At the PBE0@PBE level, a 2D sheet of Bi2Se2Te shows a calculated Eg of 2.22 eV.

According to DFT-PBE, α-Pt2Si(100) surface (9.8 Å slab) (remark: doubtful: it includes the strain energy of another functional's geometry) has a surface energy of 1.58 J m⁻².

At the DFT-PBEsol level, the (11-20) surface of Ru2Ni (space group P-3m1) (3.9 Å film) shows a nearest-neighbor distance averaged over all atoms of 2.419 Å, a film thickness measured between the outermost atomic centers of 2.405 Å and a closest atom–atom distance of 2.296 Å.

According to DFT-PBEsol, Sr2CN2Cl2 (space group C2/m, monoclinic) has a cell volume per atom of 20.7 Å³ per atom. Experimentally, it has a volume of 20.98 Å³/atom (diffraction).